Computed values

[HSE] ordered HfPtS1.5Se2.5, point defect V_Se^0 (site 3 of 3) in a sheet, 36-atom cell: theoretical widest gap near the Fermi level = 0.863 eV, theoretical gap between filled and empty levels = 0.650 eV
[r2SCAN+rVV10] Ni3V2O8 (nickel vanadium oxide) (space group Cmce), point defect Pt_V, 1 in 4: theoretical widest gap near the Fermi level = 0.453 eV, theoretical gap between filled and empty levels = 0.453 eV [lab value: undoped Ni3V2O8 (Kagome staircase, Cmce): band gap 2.29 eV (single crystal, 300 K, optical absorption)]